Simulation summary

r2SCAN run on tetragonal indium sulphide finished: shear modulus = 22 GPa, Young's modulus of elasticity = 59 GPa
r2SCAN run on CuAuSiTe3 (Cm) finished: shear modulus = 23 GPa, Young's modulus of elasticity = 60 GPa
r2SCAN run on rhombohedral Si₄Sn (R3̄m) finished: shear modulus = 54 GPa, Young's modulus of elasticity = 133 GPa
r2SCAN run on monoclinic Ba₂BrIK₄Se₆Y₂ (Pm) finished: shear modulus = 18 GPa, Young's modulus of elasticity = 43 GPa
r2SCAN+rVV10 run on 4H-InSb (P63mc) finished: shear modulus = 22 GPa, Young's modulus of elasticity = 58 GPa; vs expt.: InSb (F-43m): shear modulus = 22.1 GPa (isotropic average of measured elastic constants); InSb (zincblende, F-43m): Young's modulus = 61.9 GPa (isotropic polycrystal average)
r2SCAN run on hexagonal Si₄TaV (P6₄22) finished: shear modulus = 154 GPa, Young's modulus of elasticity = 364 GPa
r2SCAN run on rhombohedral Mn₃S₂Sn₂ (R3̄m) finished: shear modulus = 32 GPa, Young's modulus of elasticity = 78 GPa
r2SCAN run on orthorhombic Cu₃Ga₃Hg₄Mg₄Te₁₄ (C222) finished: shear modulus = 17 GPa, Young's modulus of elasticity = 46 GPa
r2SCAN run on tausonite (strontium titanium oxide) finished: shear modulus = 122 GPa, Young's modulus of elasticity = 302 GPa; vs expt.: shear modulus = 115 GPa, Young's modulus = 267 GPa
r2SCAN run on orthorhombic HgHoSc (Pnma) finished: shear modulus = 37 GPa, Young's modulus of elasticity = 95 GPa
r2SCAN+U run on SrMoO4 (P21/c) finished: shear modulus = 37 GPa, Young's modulus of elasticity = 95 GPa; vs expt.: SrMoO4 (I41/a): shear modulus = 33 GPa, Young's modulus = 87 GPa
r2SCAN+rVV10 run on tetragonal As₄HgZn (P4₁) finished: shear modulus = 28 GPa, Young's modulus of elasticity = 73 GPa
r2SCAN run on cubic CsGe₂I₆ (Fm3̄m) finished: shear modulus = 12 GPa, Young's modulus of elasticity = 30 GPa
r2SCAN+rVV10 run on monoclinic Nb₂PdTe₆ (C2/m) finished: shear modulus = 17 GPa, Young's modulus of elasticity = 43 GPa
PBEsol run on tetragonal LiNiPtSb (P4/nmm) finished: shear modulus = 34 GPa, Young's modulus of elasticity = 95 GPa
r2SCAN run on Ti5Cd4C3 (R-3m) finished: shear modulus = 75 GPa, Young's modulus of elasticity = 185 GPa
r2SCAN run on tetragonal AlRh₄Sc₃ (P4/mmm) finished: shear modulus = 72 GPa, Young's modulus of elasticity = 189 GPa
LDA run on orthorhombic As₅K₂LiSi₄Te₂ (Cmc2₁) finished: shear modulus = 17 GPa, Young's modulus of elasticity = 44 GPa
r2SCAN+rVV10 run on w-boron nitride finished: shear modulus = 406 GPa, Young's modulus of elasticity = 907 GPa; vs expt.: BN (cubic, F-43m): shear modulus = 409 GPa; BN (h-BN, P63/mmc): Young's modulus = 84 GPa (ceramic, 298 K)
r2SCAN run on B-niobia finished: shear modulus = 64 GPa, Young's modulus of elasticity = 162 GPa; vs expt.: Nb2O5 (P2/m): shear modulus = 58.5 GPa (polycrystal, 295 K, sonic resonance); Nb2O5 (phase not stated): Young's modulus = 180 GPa (298 K)
r2SCAN+rVV10 run on trigonal Be₄GeTe₅ (P3m1) finished: shear modulus = 37 GPa, Young's modulus of elasticity = 91 GPa
PBEsol run on cubic Cs₂F₆InSn (Fm3̄m) finished: shear modulus = 20 GPa, Young's modulus of elasticity = 52 GPa
PBEsol run on cubic CNZr₂ (Fd3̄m) finished: shear modulus = 180 GPa, Young's modulus of elasticity = 437 GPa
r2SCAN run on tetragonal BaGe₂Pd₂ (I4/mmm) finished: shear modulus = 23 GPa, Young's modulus of elasticity = 59 GPa